| Compound | System | measured | Method | Calculated minimum direct band gap [eV] |
|---|---|---|---|---|
| anatase-type zirconium oxide | under 4 GPa | ZrO2 (monoclinic, P21/c) at ambient pressure: smallest direct gap = 5.3 eV (electron energy loss spectroscopy) | DFT-HSE06 | 5.874 |